First-principles data

According to HSE06 with spin-orbit coupling, 2H-aluminium nitride (single point on the r2SCAN geometry) has a calculated E_g of 5.60 eV. Measurements on it find a band gap of 6.2 eV (wurtzite, 298 K).
According to RPBE, hexagonal holmium manganite (space group P6₃cm, hexagonal) (remark: 4f levels left out) has a calculated E_g of 0.61 eV. Experimentally, HoMnO3 (P63cm) has an optical gap of 1.35 eV (powder, absorption edge).
According to optB86b-vdW, LaCuOS (space group P4/nmm) has a calculated E_g of 1.68 eV. Experiment gives it a band gap of 3.14 eV (tetragonal layered LaCuOS-type, powder, optical absorption edge).
At the r2SCAN0 level, MgB4 (space group Pnma) shows a calculated E_g of 1.34 eV.
At the rVV10 level, cubic nickel(II) orthosilicate (space group Fd-3m, cubic) shows a calculated E_g of 1.32 eV.
According to BLYP, monoclinic Y₂Mo₄O₁₅ (space group P2₁/c, monoclinic) has a calculated E_g of 3.26 eV. In experiments on it, the band gap is 3.5 eV (monoclinic, powder, UV-vis diffuse reflectance).
According to HSEsol, trigonal strontium digermanide has a calculated E_g of 0.00 eV.
According to r2SCANh, rock-salt thulium monoarsenide (space group Fm-3m, cubic) (remark: 4f levels left out) has a calculated E_g of 0.00 eV.
At the B3LYP level, rhombohedral bismuth iodide (remark: it relaxed far from the starting structure) shows a calculated E_g of 3.57 eV. As measured, it has a band gap of 1.67 eV.
According to r2SCANh, monoclinic beryllium hexaaluminate (space group P2₁/c, monoclinic) has a calculated E_g of 7.41 eV.
According to r2SCANh, orthorhombic Cs₂CuNbSe₄ (space group Fddd, orthorhombic) (lattice parameters and atomic positions from r2SCAN+rVV10) has a calculated E_g of 2.50 eV.
According to r2SCANh, cubic perovskite BZO has a calculated E_g of 4.58 eV. Experiment gives it a band gap of 5.3 eV (cubic perovskite).
At the HSE06 with spin-orbit coupling level, cubic beryllium telluride (space group F-43m, cubic) (single point on the r2SCAN geometry) shows a calculated E_g of 2.38 eV. As measured, it has a band gap of 2.8 eV (zinc blende, 300 K, indirect, optical reflection).
At the DFT-HSE06 level, ZB indium(III) arsenide (lattice parameters and atomic positions from r2SCAN+rVV10) shows a calculated E_g of 0.42 eV. Experiment gives InAs (F-43m) a band gap of 0.36 eV (cubic, 300 K).
According to vdW-DF3-opt2, rhombohedral antimony tritelluride has a calculated E_g of 0.00 eV. As measured, it has a band gap of 0.28 eV.
According to DFT-PBE, β-dibarium titanate has a calculated E_g of 4.24 eV.
According to r2SCAN0, Fe2(SeO3)3 (space group P63/m) has a calculated E_g of 5.04 eV.
At the G0W0@PBE level, CdSb-type zinc monoarsenide (single point on the r2SCAN geometry) shows a calculated E_g of 0.72 eV. Measurements on ZnAs (Pbca) find a band gap of 0.9 eV (diffuse reflectance).
At the DFT-HSE06 level, Bi6Cu3S10I (space group Pnma) shows a calculated E_g of 1.42 eV.
According to LC-ωPBE, orthorhombic potassium triniobate (space group Cmcm, orthorhombic) (single point on the r2SCAN geometry) has a calculated E_g of 9.62 eV. Measurements on KNb3O8 (Cmcm) find an optical gap of 3.7 eV (at an unstated temperature, on a powder).
At the revPBE+D3 level, orthorhombic RbSb (space group P2₁2₁2₁, orthorhombic) shows a calculated E_g of 0.68 eV. In the lab, it shows a band gap of 0.88 eV.
At the HSE06, corrected for spin-orbit coupling level, triclinic AgBiP₂S₆ (space group P-1, triclinic) (remark: it relaxed far from the starting structure) shows a calculated E_g of 1.79 eV. Measurements on it find a band gap of 1.7 eV (powder, 295 K, diffuse reflectance).
At the HSE06+D3 level, hexagonal cesium manganese tribromide (space group P6₃/mmc, hexagonal) shows a calculated E_g of 4.75 eV.
At the revPBE+D3 level, half-Heusler TiPtSn (space group F-43m, cubic) shows a calculated E_g of 0.84 eV.